Sn2Zr (space group Fddd) by r2SCAN meta-GGA -> lattice constant a 5.676 Å, lattice constant b 9.662 Å, lattice constant c 9.969 Å, density 7.986 g/cm³, mean distance to the nearest neighbour 2.975 Å [experiment: a = 5.643, b = 9.574, c = 9.927 Å (C54 (TiSi2 type), powder XRD, on the paper's own axes)]
ZrPt2S3Se3 (space group P3m1) by r²SCAN+D3(BJ) -> lattice constant a 3.647 Å, lattice constant c 16.40 Å, density 7.159 g/cm³, mean distance to the nearest neighbour 2.504 Å
Cu2BeCl4 (space group I-42m) by HSE06 hybrid DFT -> lattice constant a 5.520 Å, lattice constant c 9.701 Å, density 3.122 g/cm³, mean distance to the nearest neighbour 2.122 Å, shortest distance from Cl to its first shell of neighbours 2.028 Å, longest distance from Cl to its first shell of neighbours 2.357 Å
GaInCu2Se4 (space group I-4) by r2SCAN meta-GGA -> lattice constant a 5.702 Å, lattice constant c 11.40 Å, density 5.622 g/cm³, mean distance to the nearest neighbour 2.441 Å
Au3Zn2Al (space group Cmmm) by r2SCAN meta-GGA (remark: doubtful: two programs disagree under PBEsol) -> lattice constant a 4.493 Å, lattice constant b 13.50 Å, lattice constant c 3.113 Å
Ru2Al3 (space group I4/mmm) by r2SCAN meta-GGA -> lattice constant a 3.078 Å, lattice constant c 14.27 Å, density 6.954 g/cm³, mean distance to the nearest neighbour 2.540 Å, shortest distance from Al to its first shell of neighbours 2.512 Å, longest distance from Al to its first shell of neighbours 3.078 Å
GaAlCu4S6 (space group Cm) by r2SCAN meta-GGA -> lattice constant a 6.468 Å, lattice constant b 11.16 Å, lattice constant c 6.467 Å, density 4.143 g/cm³, mean distance to the nearest neighbour 2.258 Å, β of the conventional cell 111.1 °
SnZnAg2S4 (space group I-42m) by HSE06 hybrid DFT -> lattice constant a 5.514 Å, lattice constant c 12.22 Å, density 4.719 g/cm³, mean distance to the nearest neighbour 2.426 Å, shortest distance from Ag to its first shell of neighbours 2.564 Å, longest distance from Ag to its first shell of neighbours 2.564 Å [experiment: a = 5.786, c = 10.829 Å (pirquitasite, stannite type); SnZnAg2S4 (pirquitasite, I-4): density = 4.822 g/cm³ (calculated from X-ray cell, X-ray diffraction)]